Crystal  Symmetry  Case  observed  Theory  Remark  Result
PbSi3  C2/m  -  -  r2SCAN meta-GGA  doubtful: two programs disagree under PBEsol; metallic, and in good metals electrons carry most of the heat; the lattice part leaves out scattering by electrons, so may be too high  orientation-averaged phonon thermal conductivity at room temperature 19.09 W m-1 K-1; κ_l,avg (300 K, no isotope scattering) 19.54 W m-1 K-1
InN3Sc2  Cmcm  -  -  PET-OMat-S (machine-learned potential)  -  orientation-averaged phonon thermal conductivity at room temperature 11.22 W m-1 K-1; κ_l,avg (300 K, no isotope scattering) 11.23 W m-1 K-1
Si  C2/m  at 0.5 GPa  Si (diamond cubic, Fd-3m) at ambient pressure: thermal conductivity 150 W/(m K) (300 K)  PET-OMat-S (machine-learned potential)  -  orientation-averaged phonon thermal conductivity at room temperature 57.69 W m-1 K-1; κ_l,avg (300 K, no isotope scattering) 59.74 W m-1 K-1
CdTe4Zn3  P-43m  -  -  PET-OMat-S+D3(BJ) (machine-learned potential)  -  orientation-averaged phonon thermal conductivity at room temperature 6.732 W m-1 K-1; κ_l,avg (300 K, no isotope scattering) 6.901 W m-1 K-1
AsB4PSb2  Amm2  (010)-plane biaxial strain: +0.75%  -  PET-MAD-S 1.6+D3(BJ) (machine-learned potential)  -  orientation-averaged phonon thermal conductivity at room temperature 141.2 W m-1 K-1; κ_l,avg (300 K, no isotope scattering) 165.9 W m-1 K-1
BeNaP  P4/nmm  -  -  r2SCAN meta-GGA  -  orientation-averaged phonon thermal conductivity at room temperature 10.50 W m-1 K-1; 300 K lattice thermal conductivity (LTC) transverse to the c axis 13.43 W m-1 K-1; κ_ph ∥ c at room temperature 4.630 W m-1 K-1; κ_l,avg (300 K, no isotope scattering) 10.50 W m-1 K-1
GaAlP2  P21/m  -  -  PET-MAD-S 1.6+D3(BJ) (machine-learned potential)  -  orientation-averaged phonon thermal conductivity at room temperature 42.21 W m-1 K-1; κ_l,avg (300 K, no isotope scattering) 43.47 W m-1 K-1
Al3N4Sc  Amm2  under 5 GPa  -  PET-MAD-S 1.6 (machine-learned potential)  -  orientation-averaged phonon thermal conductivity at room temperature 97.50 W m-1 K-1; κ_l,avg (300 K, no isotope scattering) 97.58 W m-1 K-1
zinc-blende GaSb  -  -  thermal conductivity 40 W/(m K) (300 K)  r2SCAN meta-GGA  -  orientation-averaged phonon thermal conductivity at room temperature 38.38 W m-1 K-1; κ_l,avg (300 K, no isotope scattering) 39.39 W m-1 K-1
AsGa2Sb  P3m1  superlattice with a 3 + 3 repeat  -  r2SCAN meta-GGA  -  orientation-averaged phonon thermal conductivity at room temperature 18.62 W m-1 K-1; 300 K lattice thermal conductivity (LTC) transverse to the c axis 21.33 W m-1 K-1; κ_ph ∥ c at room temperature 13.19 W m-1 K-1; κ_l,avg (300 K, no isotope scattering) 19.01 W m-1 K-1
CuO2Sc  C2/m  -  -  r2SCAN meta-GGA  -  orientation-averaged phonon thermal conductivity at room temperature 29.16 W m-1 K-1; κ_l,avg (300 K, no isotope scattering) 29.77 W m-1 K-1
Ca3NSb  Pm-3m  at 1.5 GPa  -  PET-OMAD-S+D3(BJ) (machine-learned potential)  -  orientation-averaged phonon thermal conductivity at room temperature 7.642 W m-1 K-1; κ_l,avg (300 K, no isotope scattering) 7.805 W m-1 K-1
Bi2CaMg2  P-3m1  (0001)-plane biaxial strain: -1.5%  unstrained Bi2CaMg2 (P-3m1): thermal conductivity 2.91 W/(m K) (polycrystal, 295 K, less the electrons' part, measured total less Wiedemann-Franz electronic part); unstrained Bi2CaMg2 (P-3m1): thermal conductivity 2.9 W/(m K) (polycrystal, 302 K, less the electrons' part)  PET-OMAD-S (machine-learned potential)  -  orientation-averaged phonon thermal conductivity at room temperature 3.836 W m-1 K-1; 300 K lattice thermal conductivity (LTC) transverse to the c axis 3.731 W m-1 K-1; κ_ph ∥ c at room temperature 4.045 W m-1 K-1; κ_l,avg (300 K, no isotope scattering) 3.848 W m-1 K-1
KLiBe2As2  P-3m1  -  -  r2SCAN meta-GGA  doubtful: two programs disagree under PBEsol  orientation-averaged phonon thermal conductivity at room temperature 6.412 W m-1 K-1; 300 K lattice thermal conductivity (LTC) transverse to the c axis 8.744 W m-1 K-1; κ_ph ∥ c at room temperature 1.749 W m-1 K-1; κ_l,avg (300 K, no isotope scattering) 6.462 W m-1 K-1
CuAu-type CuInSe2  -  -  CuInSe2 (I-42d): thermal conductivity 3.7 W/(m K) (298 K); CuInSe2 (chalcopyrite, I-42d): thermal conductivity 9 W/(m K)  PET-OMAD-S (machine-learned potential)  -  orientation-averaged phonon thermal conductivity at room temperature 6.256 W m-1 K-1; 300 K lattice thermal conductivity (LTC) transverse to the c axis 6.554 W m-1 K-1; κ_ph ∥ c at room temperature 5.660 W m-1 K-1; κ_l,avg (300 K, no isotope scattering) 6.309 W m-1 K-1
delafossite YCuO2  R-3m  -  -  PET-OMAD-S+D3(BJ) (machine-learned potential)  -  orientation-averaged phonon thermal conductivity at room temperature 13.16 W m-1 K-1; 300 K lattice thermal conductivity (LTC) transverse to the c axis 13.28 W m-1 K-1; κ_ph ∥ c at room temperature 12.91 W m-1 K-1; κ_l,avg (300 K, no isotope scattering) 13.28 W m-1 K-1
Zn3S2Se  P3m1  -1.5% biaxial strain in the (0001) plane  -  PET-OMAD-S+D3(BJ) (machine-learned potential)  -  orientation-averaged phonon thermal conductivity at room temperature 18.04 W m-1 K-1; 300 K lattice thermal conductivity (LTC) transverse to the c axis 18.61 W m-1 K-1; κ_ph ∥ c at room temperature 16.89 W m-1 K-1; κ_l,avg (300 K, no isotope scattering) 19.07 W m-1 K-1
HfMg2O4  Fd-3m  under 12 GPa  -  PET-MAD-S 1.6 (machine-learned potential)  -  orientation-averaged phonon thermal conductivity at room temperature 23.41 W m-1 K-1; κ_l,avg (300 K, no isotope scattering) 23.94 W m-1 K-1
Al4AsSb3  Amm2  under 3 GPa  -  PET-OMat-S (machine-learned potential)  -  orientation-averaged phonon thermal conductivity at room temperature 26.29 W m-1 K-1; κ_l,avg (300 K, no isotope scattering) 26.75 W m-1 K-1
HfSiO4  I41/amd  -  thermal conductivity 11 W/(m K) (polycrystal, 295 K)  PET-OMat-S+D3(BJ) (machine-learned potential)  -  orientation-averaged phonon thermal conductivity at room temperature 18.84 W m-1 K-1; 300 K lattice thermal conductivity (LTC) transverse to the c axis 17.62 W m-1 K-1; κ_ph ∥ c at room temperature 21.27 W m-1 K-1; κ_l,avg (300 K, no isotope scattering) 18.97 W m-1 K-1
MgCd3Se4  P-43m  -  -  PET-OMAD-S (machine-learned potential)  -  orientation-averaged phonon thermal conductivity at room temperature 4.868 W m-1 K-1; κ_l,avg (300 K, no isotope scattering) 4.952 W m-1 K-1
AgTe2Y  P3m1  -  -  r2SCAN meta-GGA  doubtful  orientation-averaged phonon thermal conductivity at room temperature 1.060 W m-1 K-1; 300 K lattice thermal conductivity (LTC) transverse to the c axis 1.227 W m-1 K-1; κ_l,avg (300 K, no isotope scattering) 1.061 W m-1 K-1
GeSi4Sn  I-4m2  [110], [001] shear strain component = +2.4%  -  DFT (PBEsol)  doubtful: the differences between the cells may be largely numerical noise or rounding  orientation-averaged phonon thermal conductivity at room temperature 31.91 W m-1 K-1; 300 K lattice thermal conductivity (LTC) transverse to the c axis 36.64 W m-1 K-1; κ_ph ∥ c at room temperature 22.45 W m-1 K-1; κ_l,avg (300 K, no isotope scattering) 35.64 W m-1 K-1
Al2AsIn2P3  Amm2  -  -  PET-OMat-S (machine-learned potential)  -  orientation-averaged phonon thermal conductivity at room temperature 23.64 W m-1 K-1; κ_l,avg (300 K, no isotope scattering) 23.70 W m-1 K-1
wurtzite CdS  P63mc  -  thermal conductivity 15.9 W/(m K) (287 K), thermal conductivity 14 W/(m K) (greenockite, in the basal plane), thermal conductivity 20 W/(m K) (along c, 300 K)  PET-OMAD-S (machine-learned potential)  -  orientation-averaged phonon thermal conductivity at room temperature 15.11 W m-1 K-1; 300 K lattice thermal conductivity (LTC) transverse to the c axis 14.34 W m-1 K-1; κ_ph ∥ c at room temperature 16.65 W m-1 K-1; κ_l,avg (300 K, no isotope scattering) 15.90 W m-1 K-1
S4SnZr  P-3m1  superlattice with a 2 + 2 repeat  -  PET-OMat-S+D3(BJ) (machine-learned potential)  -  orientation-averaged phonon thermal conductivity at room temperature 7.966 W m-1 K-1; 300 K lattice thermal conductivity (LTC) transverse to the c axis 11.46 W m-1 K-1; κ_ph ∥ c at room temperature 0.981 W m-1 K-1; κ_l,avg (300 K, no isotope scattering) 8.145 W m-1 K-1
Li2O4PbZn  I-42m  -  -  r2SCAN meta-GGA  -  orientation-averaged phonon thermal conductivity at room temperature 11.46 W m-1 K-1; 300 K lattice thermal conductivity (LTC) transverse to the c axis 14.14 W m-1 K-1; κ_ph ∥ c at room temperature 6.090 W m-1 K-1; κ_l,avg (300 K, no isotope scattering) 11.64 W m-1 K-1
S3Sc2  C2/m  -  -  PET-MAD-S 1.6 (machine-learned potential)  -  orientation-averaged phonon thermal conductivity at room temperature 5.727 W m-1 K-1; κ_l,avg (300 K, no isotope scattering) 5.745 W m-1 K-1
La2O2Se  P-3m1  under 0.5 GPa  -  PET-OMat-S (machine-learned potential)  -  orientation-averaged phonon thermal conductivity at room temperature 7.823 W m-1 K-1; 300 K lattice thermal conductivity (LTC) transverse to the c axis 8.418 W m-1 K-1; κ_ph ∥ c at room temperature 6.634 W m-1 K-1; κ_l,avg (300 K, no isotope scattering) 7.950 W m-1 K-1
spinel Ga2O4Zn  -  under 1.5 GPa  Ga2O4Zn (spinel, Fd-3m) at ambient pressure: thermal conductivity 22.13 W/(m K) (single crystal, 298 K)  PET-MAD-S 1.6 (machine-learned potential)  -  orientation-averaged phonon thermal conductivity at room temperature 22.48 W m-1 K-1; κ_l,avg (300 K, no isotope scattering) 22.90 W m-1 K-1
GeMg6O8  Fm-3m  (001)-plane biaxial strain: -4.5%  -  PET-OMAD-S (machine-learned potential)  -  orientation-averaged phonon thermal conductivity at room temperature 16.97 W m-1 K-1; 300 K lattice thermal conductivity (LTC) transverse to the c axis 19.10 W m-1 K-1; κ_ph ∥ c at room temperature 12.71 W m-1 K-1; κ_l,avg (300 K, no isotope scattering) 17.51 W m-1 K-1
Cd2O7Zn5  R3m  -  -  DFT (PBEsol)  doubtful: two programs disagree under PBEsol  orientation-averaged phonon thermal conductivity at room temperature 10.42 W m-1 K-1; 300 K lattice thermal conductivity (LTC) transverse to the c axis 12.73 W m-1 K-1; κ_ph ∥ c at room temperature 5.789 W m-1 K-1; κ_l,avg (300 K, no isotope scattering) 10.95 W m-1 K-1